Calculated properties

| Compound | Symmetry | Case | lab value | Theory | Remark | Result |
|---|---|---|---|---|---|---|
| MgCo2B2 (magnesium cobalt boride) | No. 139 | - | - | GGA-PBEsol | - | density of states within about 0.2 eV of the Fermi level 0.296 states/eV per atom |
| NbVO5 (niobium vanadium oxide) | No. 12 | - | - | HSE06+D3(BJ) | - | calculated widest gap near the Fermi level 3.870 eV; calculated gap between filled and empty levels 3.870 eV |
| SrZn2F6 | C2/m | (010) surface, 8.0 Å film | - | N12 | - | ionization potential 7.72 eV |
| Y-Au-In compound Y4Au5In | No. 123 | (110) face, 10.0 Å film | - | r²SCAN | - | calculated band gap 0.00 eV |
| inverse spinel nickel gallium oxide | No. 74 | P substitutional on O (next to 3 Ga and 1 Ni), 1 in 16 | - | r2SCAN+rVV10 | not the ground state | substitution energy 6.20 eV |
| AuCu2Sn4 | - | (0001) film, about 9 Å thick (on the ordered crystal's own axes) | - | GGA-PBEsol | - | lattice constant a 4.350 Å; mean distance to the nearest neighbour 2.678 Å; height between the outermost atoms 7.166 Å |
| Ba2GeO2S2 (010) | No. 11 | 12.2 Å film | - | N12 | - | electron affinity 2.06 eV |
| MoCrAs2P2 | Cm | - | - | r²SCAN | - | density 6.715 g/cm³; mean distance to the nearest neighbour 2.416 Å; lattice constant a 8.632 Å; lattice constant b 3.187 Å; lattice constant c 7.444 Å; β of the conventional cell 119.7 ° |
| CaInVF6 | P312 | neutral Xe interstitial, 27-atom cell | - | GGA-PBEsol | - | net spin moment of the cell 6 μB; largest spin moment on one atom 1.645 μB |
| Sr-Ru-Ga compound SrRuGa | No. 129 | (101) face, 15.1 Å film | - | r²SCAN | - | surface energy 1.07 J/m² |
| Nb-Ni compound NbNi3 | No. 166 | (0001) face, 6.4 Å film | - | GGA-PBEsol | - | work function 4.92 eV |
| NbWMo2Si8 (niobium tungsten molybdenum silicide) | No. 123 | neutral Si-site vacancy (next to 4 Mo, 1 Nb and 5 Si), 48-atom cell, from the pure elements | - | PET-MAD-S 1.6 (machine-learned potential) | - | defect formation energy 2.37 eV |
| rock-salt magnesium telluride | - | - | - | GGA-PBEsol | - | shear modulus (Hill average) 33.06 GPa; Young's modulus (Hill average) 81.25 GPa; elastic constant C11 99.60 GPa; elastic constant C12 25.10 GPa; elastic constant C44 30.52 GPa; Poisson's ratio (Hill average) 0.229 |
| Sc-Mn-Fe compound Sc2Mn3Fe | No. 194 | neutral antisite Mn on the Fe sublattice, 36-atom cell, from the pure elements | - | AM05 | doubtful: it includes the strain energy of another functional's geometry | defect formation energy 0.42 eV |
| Ti-Cu compound TiCu4 | No. 87 | Mo substitutional on Ti, 1 in 6 | - | r2SCAN+SOC | - | density of states within about 0.4 eV of the Fermi level 0.563 states/eV per atom |
| α-tungsten diphosphide | - | Ir substitutional on W, 1 in 12 | - | r2SCAN+SOC | - | substitution energy 0.72 eV |
| CoCu5Sn6 | R-3 | Mn substituting for Cu (site 1 of 3), 1 in 20 | - | r2SCAN+rVV10 | doubtful | spin polarisation near the Fermi level -3.16 %; net spin moment of the cell 4.13 μB |
| Rb2NaScBr6 (rubidium sodium scandium bromide) | No. 87 | neutral Br self-interstitial, 30-atom cell, from the pure elements | - | GAM | doubtful: it includes the strain energy of another functional's geometry | defect formation energy 1.39 eV |
| In2STe2 | Cm | neutral In vacancy, 35-atom cell, from the pure elements | - | r²SCAN | doubtful: the cell, or its vacuum, may be too small for this result | defect formation energy 3.29 eV |
| Ta3Mo5 | I4mm | (100) surface, 11.2 Å film | - | r²SCAN | - | surface energy 2.98 J/m² |
| clinopyroxene magnesium metagermanate | No. 15 | Pt substitutional on Mg (site 1 of 2), 1 in 8 | undoped MgGeO3 (Pbca): optical gap = 5.68 eV (polycrystal, 295 K, diffuse reflectance) | r2SCAN+rVV10 | doubtful | calculated widest gap near the Fermi level 1.273 eV |
| SrSnF6 | R-3 | neutral F vacancy, 32-atom cell | - | HSE06 | - | calculated widest gap near the Fermi level 3.881 eV; calculated gap between filled and empty levels 1.972 eV; net spin moment of the cell 1 μB |
| BaPdGe2 | R-3m | - | - | GGA-PBEsol | - | density of states within about 0.2 eV of the Fermi level 0.357 states/eV per atom; mean Fermi velocity 5.738 10⁵ m/s |
| Ti-Pd compound Ti5Pd | No. 65 | - | - | HSE06 | - | energy of formation -0.17 eV per atom |
| Sn2GeSi2 | P1 | Al substituting for Si (site 2 of 4), 1 in 12 | - | r²SCAN | doubtful | substitution energy 0.26 eV |
| Hg2MgSTeSe | No. 1 | - | - | optPBE-vdW | doubtful: it includes the strain energy of another functional's geometry | energy of mixing from MgHg2STe2 and MgHg2SSe2 in the Cm structure -8.962 meV/atom |
| Th-Pt compound ThPt2 | No. 139 | (001) face, 7.2 Å film | - | HSE06 | - | density of states within about 0.2 eV of the Fermi level 0.266 states/eV per atom |
| In2GaAl2As5 | C2 | - | - | r²SCAN | - | mean electron mass 0.08 electron masses |
| Sr-Au-Zn compound SrAuZn | No. 62 | - | - | LDA | doubtful: it includes the strain energy of another functional's geometry | energy of formation -0.51 eV per atom |
| Sc-Ag-Zn compound ScAg2Zn | No. 99 | - | - | r²SCAN | - | density of states within about 0.4 eV of the Fermi level 0.572 states/eV per atom |
| V4AgTe8 (vanadium silver telluride) | No. 216 | (001) face, 5.4 Å film | - | LDA | - | work function 5.09 eV |
| Cs2PoAt6 (111) | No. 225 | 13.8 Å film | - | optB88-vdW | - | calculated band gap 1.16 eV |